## niobium(V) oxide (No. 65), -0.8% uniaxial strain along [100]
DFT-PBEsol results
cell volume per atom: 13.7 Å^3/atom
expt.: unstrained Nb2O5 (C2/c): volume = 11.91 Å³/atom (diffraction)

## Hf3P2S3 (P-62m)
DFT-PBE results
cell volume per atom: 19.5 Å^3/atom

## rocksalt strontium selenide (No. 225)
PET-MAD-S 1.6 (machine-learned potential) results
cell volume per atom: 30.8 Å^3/atom
expt.: volume = 30.23 Å³/atom (diffraction)

## omega-phase titanium
DFT-r2SCAN results
cell volume per atom: 17.0 Å^3/atom
expt.: Ti (P63/mmc): volume = 17.66 Å³/atom (diffraction)

## CSi5 (No. 44)
DFT-PBEsol results
cell volume per atom: 16.2 Å^3/atom

## ordered Hg0.2Zn0.8S0.8Se0.2 (No. 160)
Stillinger-Weber (force field) results
cell volume per atom: 21.5 Å^3/atom

## tausonite (STO), +0.8% biaxial strain in the (001) plane
DFT-PBE results
cell volume per atom: 12.4 Å^3/atom
expt.: unstrained SrTiO3 (Pm-3m): volume = 11.91 Å³/atom (diffraction)

## NiPtIr2Si4 (No. 38), -3.6% biaxial strain in the (010) plane
DFT-PBEsol results
cell volume per atom: 13.2 Å^3/atom

## GeSi3C3Sn (No. 156)
PET-OMat-S (machine-learned potential) results
cell volume per atom: 14.2 Å^3/atom

## ZnPbSeTe (No. 156)
DFT (LDA) results
cell volume per atom: 30.1 Å^3/atom

## PtTiSe4 (No. 164)
PBE+D3(BJ) results
cell volume per atom: 20.7 Å^3/atom

## ZnPb2O3 (No. 71)
DFT-PBE results
cell volume per atom: 16.1 Å^3/atom

## BaB6 (Pm-3m), -3.6% biaxial strain in the (110) plane
DFT-PBEsol results
cell volume per atom: 10.3 Å^3/atom
expt.: unstrained BaB6 (Pm-3m): volume = 11.11 Å³/atom (diffraction)

## CuPt-ordered In0.5Ga0.5Sb
DFT-PBE results
cell volume per atom: 33.3 Å^3/atom

## CrVP2 (Imm2)
DFT-PBE results
cell volume per atom: 12.9 Å^3/atom

## NbWS4 (No. 187), -0.5% biaxial strain in the (0001) plane
PBE+D3(BJ) results
cell volume per atom: 17.8 Å^3/atom

## ordered MoS1.25Te0.75 (No. 6), +2% uniaxial strain along [010]
PBE+D3(BJ) results
cell volume per atom: 20.0 Å^3/atom

## MoNbN2 (No. 187)
PET-MAD-S 1.6 (machine-learned potential) results
cell volume per atom: 10.4 Å^3/atom

## Si4Ge5C (No. 160)
PET-MAD-S 1.6 (machine-learned potential) results
cell volume per atom: 19.5 Å^3/atom

## rhombohedral tungsten disulphide
r²SCAN+rVV10 results
cell volume per atom: 18.1 Å^3/atom
expt.: volume = 17.74 Å³/atom (diffraction)

## Cd3Pd3Sb2 (No. 6)
DFT-PBE results
cell volume per atom: 20.8 Å^3/atom

## AuYNa2Br6 (No. 225)
PET-MAD-S 1.6 (machine-learned potential) results
cell volume per atom: 34.6 Å^3/atom

## Li2TaNbO6 (C2), -1% uniaxial strain along [010]
MACE-MPA-0+D3(BJ) (machine-learned potential) results
cell volume per atom: 11.9 Å^3/atom

## ordered CoGe0.25Si0.75 (No. 146), -2% uniaxial strain along [1-100]
GFN1-xTB (tight binding) results
cell volume per atom: 11.5 Å^3/atom

## NbZr2HfO8 (No. 25)
DFT-PBE results
cell volume per atom: 11.3 Å^3/atom

## Al3TaLaSr3O12 (No. 38), -0.8% uniaxial strain along [100]
MACE-MPA-0 (machine-learned potential) results
cell volume per atom: 11.8 Å^3/atom

## ordered InP0.8As0.2 (No. 160)
DFT-PBEsol results
cell volume per atom: 25.9 Å^3/atom

## O3-NaNiO2 (R-3m), at 5 GPa
DFT-PBE results
cell volume per atom: 9.8 Å^3/atom
expt.: NaNiO2 (C2/m) at ambient pressure: volume = 9.98 Å³/atom (diffraction)

## AlGa2N3 (No. 119)
DFT-PBEsol results
cell volume per atom: 11.1 Å^3/atom

## Hf2CaO5 (No. 63), -1.5% biaxial strain in the (001) plane
DFT-r2SCAN results
cell volume per atom: 14.1 Å^3/atom

## B3V3N8 (P-6), -1.5% uniaxial strain along [1-100]
DFT-PBEsol results
cell volume per atom: 9.5 Å^3/atom

## AlGaIn4As6 (No. 8), at 3 GPa
MACE-MPA-0 (machine-learned potential) results
cell volume per atom: 26.3 Å^3/atom